Calculated properties

| crystal | symmetry | system | experimental value | method | remark | result |
|---|---|---|---|---|---|---|
| MoP | P-6m2, hexagonal | -0.8% strain applied along the [0001] axis | unstrained MoP (P-6m2): volume 14.35 Å³/atom (diffraction) | PET-OMAD-S (machine-learned potential) | - | volume 14.1 Å³ per atom |
| PbS | P42/mmc, tetragonal | - | - | LDA | - | density of states within about 0.2 eV of the Fermi level 0.645 states/eV per atom; mean Fermi velocity 3.360 10⁵ m/s |
| CaCdO2 | P4/mmm, tetragonal | - | - | LDA | doubtful: it includes the strain energy of another functional's geometry | energy of mixing from CdO and CaO in the Fm-3m structure -18.89 meV/atom |
| MgO | Fm-3m | - | - | PBE | - | hole mass (harmonic mean over directions) 0.859 m_e |
| hexagonal-diamond Ge | P63/mmc, hexagonal | - | Ge (Fd-3m): shear modulus 52 GPa (300 K), Young's modulus 133 GPa (single crystal, 298 K, whisker, along its axis) | PET-OMAD-S (machine-learned potential) | - | shear modulus (Hill average) 41.87 GPa; Young's modulus (Hill average) 102.0 GPa; elastic constant C11 119.9 GPa; elastic constant C12 33.99 GPa; elastic constant C13 26.69 GPa; elastic constant C33 129.0 GPa |
| MgZn2O3 | I-4m2 | - | - | PBE+U | - | hole mass (harmonic mean over directions) 0.717 m_e |
| SrCu2Se2 | I4/mmm, tetragonal | - | - | PBEsol | - | shear modulus (Hill average) 23.62 GPa; Young's modulus (Hill average) 63.58 GPa; elastic constant C11 129.1 GPa; elastic constant C12 26.20 GPa; elastic constant C13 47.67 GPa |
| rock-salt SrS | Fm-3m | +3.6% biaxial strain in the (001) plane, other dimensions held | - | PBEsol | doubtful | mean electron mass 0.43 electron masses |
| ordered CuBr0.5Cl0.5 | P-4m2, tetragonal | - | - | PBEsol | - | shear modulus (Hill average) 11.78 GPa; Young's modulus (Hill average) 33.11 GPa; highest zone-centre vibration of the computed cell 240.3 cm⁻¹; energy of mixing from CuBr and CuCl in the F-43m structure 3.599 meV/atom; Poisson's ratio (Hill average) 0.406; longitudinal speed of sound in a polycrystal 3.852 km/s |
| Tl3TaS4 | I-43m, cubic | - | band gap 2.6 eV | HSE06@PBE | - | calculated band gap 3.18 eV |
| Mg8PbGe3 | Pm-3m, cubic | - | - | PBEsol | - | energy of formation -0.22 eV per atom |
| Cd2TiSnO6 | R3 | - | - | PBEsol | - | density 6.506 g/cm³; mean distance to the nearest neighbour 2.025 Å; lattice constant a 5.380 Å; lattice constant c 14.89 Å; mean distance from Ti to its 6 nearest neighbours 1.989 Å; mean distance from Sn to its 6 nearest neighbours 2.084 Å |